Calculated properties

r2SCAN+rVV10 predicts that the (001) surface plane of aurostibite (AuSb₂) (10.0 Å thick film) (remark: doubtful: it includes the strain energy of another functional's geometry) has a surface energy of 0.55 J/m².

DFT (PBE) predicts that a bismuth atom occupying a tin lattice site (BiSn) in HfS₄Sn [P3̄m1, trigonal] (substituted fraction x = 1/4) has a calculated widest gap near the Fermi level of 0.341 eV and a calculated gap between filled and empty levels of 0.000 eV.

r2SCAN+D3(BJ) predicts that a selenium atom occupying a sulfur lattice site (SeS) (next to 3 Mo) in MoS₄Zr [P6̄m2, hexagonal] (substituted fraction x = 1/16) has a lattice constant a of 3.371 Å, a lattice constant c of 12.33 Å, a mean distance from the doped site to its 3 nearest neighbours of 2.567 Å and a change in volume per atom of 0.954 %.

DFT (PBEsol) predicts that Si₄TiV [C2, monoclinic] has a density of states within about 0.4 eV of the Fermi level of 0.483 states/eV per atom.

DFT (PBEsol) predicts that Na₃Nb₂O₉Ta [Amm2, orthorhombic] has an energy of formation of -2.63 eV per atom.

DFT (PBEsol) gives the (101̄0) surface plane of Mg₅Pb [P6̄2m, hexagonal] (19.3 Å thick film) a work function of 3.49 eV.

r2SCAN+D3(BJ) predicts that a two-dimensional structure of MoSSe₃W [Pmn2₁, orthorhombic] (1 monolayer) has a mean electron mass of 0.43 electron masses.

DFT (PBE) gives Fe3Co2Ni [P4/mmm] a net moment of 2.10 μB per atom.

optB88-vdW gives a neutral vacancy on the sodium sublattice (VNa) in CaF₂Na₂O [P4/mmm, tetragonal] (simulation box of 24 atoms) a largest spin moment on one atom of 0.275 μB.

hybrid DFT (HSE06) gives a neutral vacancy on the tungsten sublattice (VW) in CrMoN₄W₂ [P3̄m1, trigonal] (simulation box of 32 atoms) a largest spin moment on one atom of 2.386 μB.

MACE-MPA-0 (machine-learned potential) predicts that HfSi₄Ti₃ [Pmmm, orthorhombic] has a volume of 15.2 Å³ per atom.

DFT (PBEsol) predicts that CoPd [P3m1, trigonal] has a density of states within about 0.4 eV of the Fermi level of 1.048 states/eV per atom, a spin polarisation near the Fermi level of -63.85 % and a largest spin moment on one atom of 1.938 μB. When CoPd (phase not stated) is measured, the ordered moment is 2 μB (for Co, neutron diffraction).

DFT (PBEsol) predicts that a neutral interstitial oxygen atom (Oᵢ) in fcc La (36 atoms per supercell, pure elements as reference) has a defect formation energy of -5.49 eV.

DFT (PBEsol) gives an oxygen atom occupying a nitrogen lattice site (ON) (site 6 of 8) in Ge₃N₈Si₃ [Pm, monoclinic] (with 6.25% oxygen) a calculated widest gap near the Fermi level of 2.179 eV and a calculated gap between filled and empty levels of 0.000 eV.

DFT (PBEsol) gives a (001) film of CoCu2 (about 11 Å thick, with Ag for the outermost Cu) a work function of 4.89 eV.

PET-OMat-S+D3(BJ) (machine-learned potential) predicts that the (010) surface plane of NbSb₂Ta [Imm2, orthorhombic] (3.7 Å thick film) has a surface energy of 1.74 J/m².

DFT (r2SCAN) gives a neutral vacancy on the magnesium sublattice (VMg) (site 2 of 2) in CdMg₄O₆Zn [P2/m, monoclinic] (24 atoms per supercell, pure elements as reference) a defect formation energy of 8.13 eV.

DFT (LDA) predicts that Hf₃N₈Si₃ [Imm2, orthorhombic] has a hole mass (harmonic mean over directions) of 1.897 m_e.

DFT (PBE) gives the (100) surface plane of C₂NbTa [C2/m, monoclinic] (22.4 Å thick film) a work function of 3.65 eV.

SevenNet-l3i5 (machine-learned potential) gives HfO₄Si [Cmmm, orthorhombic] a volume of 10.3 Å³ per atom. In experiments on HfO4Si (I41/amd), the volume is 10.73 Å³/atom (diffraction).

MACE-MPA-0 (machine-learned potential) gives ScPb2NbO6 [Amm2] a bulk modulus of 93 GPa.

HSE06@PBE gives a neutral vacancy on the germanium sublattice (VGe) in a sheet of GeS₄Sn (simulation box of 24 atoms) an electron affinity of 5.19 eV.

DFT (PBEsol) gives the (110) surface plane of InN₄Sc₃ [P4/mmm, tetragonal] (11.3 Å thick film) an ionization potential of 3.98 eV.

optB88-vdW gives a neutral vacancy on the indium sublattice (VIn) in AlCu₂InSe₄ [I4̄, tetragonal] (32 atoms per supercell, pure elements as reference) (remark: doubtful: it includes the strain energy of another functional's geometry) a defect formation energy of 1.74 eV.